Simulation summary

- GaAl5P6 in #157, +1.6% biaxial strain in the (0001) plane: r²SCAN+D3(BJ)-ATM computed min. direct gap 2.394 eV
- rubidium hexafluorostannate in #147, +1.8% shear strain between [0001] and [1-100]: LDA computed min. direct gap 4.964 eV
- PZT 50/50 in #107: HSE computed min. direct gap 3.983 eV
- HfZrO4 in Cmmm: HSE06@PBE computed min. direct gap 5.666 eV
- ordered Ge0.75Si0.25 in #156, +1.8% shear strain between [1-100] and [0001]: PBE0 computed min. direct gap 1.354 eV
- t-hafnium oxide, +3% biaxial strain in the (001) plane, other dimensions held: PBE0@PBE computed min. direct gap 6.890 eV; vs lab value: unstrained HfO2 (monoclinic, P21/c): smallest direct gap 5.61 eV (powder, 300 K, diffuse reflectance)
- NbTaAg2O6 in #146: GGA-PBE computed min. direct gap 1.742 eV
- ordered In0.5Al0.5Sb in #160, -2% uniaxial strain along [0001]: PBE0@PBE computed min. direct gap 1.427 eV
- SiGe in P3m1, at 1 GPa: HSE computed min. direct gap 1.184 eV
- MoMgPb2O6 in #87, -1% biaxial strain in the (001) plane: HSE06@PBE computed min. direct gap 3.576 eV
- ScSbSeTe2 in #8: GGA-PBEsol computed min. direct gap 0.333 eV
- AlScGa4In2Se12 in #1, +1.5% biaxial strain in the (010) plane: PBEsol0 computed min. direct gap 2.058 eV
- Cr4CdMgSe8 in #216, no spin: rSCAN computed min. direct gap 0.702 eV
- Ba2H3NO6 in #189, +3.6% biaxial strain in the (0001) plane, other dimensions held: HSE06@PBE computed min. direct gap 4.875 eV
- thortveitite-type indium disilicate: GGA-PBEsol computed min. direct gap 2.846 eV
- InTaO4 in P-4m2: r²SCAN computed min. direct gap 3.556 eV